1. tungsten disulphide (#136), in the SnS2 lattice: HSEsol calculated energy gap 0.00 eV; vs experimental value: unstrained WS2 (2H, P63/mmc): band gap 1.35 eV
2. InScSe3 (#156): DFT-LDA calculated energy gap 0.96 eV
3. HfAl2SrO6 (#44): HSE06@PBE calculated energy gap 5.88 eV
4. Sn2FeMoLa2 (#115): DFT (PBE) calculated energy gap 0.00 eV
5. NbTa2N3 (#194): DFT (PBEsol) calculated energy gap 0.00 eV
6. beta-gallium(III) nitride: PBE0 calculated energy gap 3.32 eV; vs experimental value: band gap 3.3 eV (zincblende, 0 K)
7. Li2TaNbO6 (R3), +0.8% biaxial strain in the (0001) plane: HSE06@PBE calculated energy gap 5.52 eV
8. In2AlGaSe6 (P1): PBE0@PBE calculated energy gap 2.38 eV
9. rock-salt SnSb (Fm-3m), +2% uniaxial strain along [111]: WC calculated energy gap 0.00 eV; vs experimental value: unstrained SnSb (alloy, R-3m): band gap 0 eV (metallic, no gap)
10. GeSiS2Se2 (#5), C2-ordered, unlike-pair fraction 50%: HSE06+D3(BJ) calculated energy gap 2.81 eV
11. SnTiPbBaO6 (#44): HSEsol calculated energy gap 3.64 eV
12. PtLiF6 (#148), +0.75% biaxial strain parallel to (0001): DFT (PBEsol) calculated energy gap 0.00 eV
13. GaInSe2 (#160): HSE06@PBE calculated energy gap 0.95 eV
14. Zr2SrBaO6 (#44), -1% biaxial strain parallel to (010): HSE06@PBE calculated energy gap 5.50 eV
15. CoMnB2 (#119): DFT-LDA calculated energy gap 0.00 eV
16. TiHf2SiO8 (#119), +1% biaxial strain parallel to (001): DFT-LDA calculated energy gap 3.84 eV
17. PbGe3Se4 (Pm), +3% biaxial strain in the (001) plane, other dimensions held: GW (G0W0 from PBE) calculated energy gap 1.24 eV
18. GeSi3 (#156): HSEsol calculated energy gap 0.84 eV
19. Ba3SrNb2O9 (P63/mmc), -2.25% biaxial strain in the (0001) plane: HSE06@PBE calculated energy gap 5.44 eV
20. InCdScO4 (#160), pressurized to 10 GPa: DFT-LDA calculated energy gap 1.46 eV
21. β-Ga2O3 (C2/m), +3% uniaxial strain along [010], other dimensions held: DFT (PBE) calculated energy gap 1.93 eV; vs experimental value: unstrained Ga2O3 (C2/m): band gap 4.8 eV
22. MoPtS4 (P-3m1), -2% uniaxial strain along [0001]: GFN1-xTB (tight binding) calculated energy gap 0.00 eV
23. rutile TiO2 (P42/mnm), +1% biaxial strain in the (001) plane: GW (G0W0 from PBE) calculated energy gap 3.29 eV; vs experimental value: unstrained TiO2 (rutile, P42/mnm): band gap 3.02 eV (indirect)
24. NiCoPd2O4 (#12): DFT (PBEsol) calculated energy gap 0.00 eV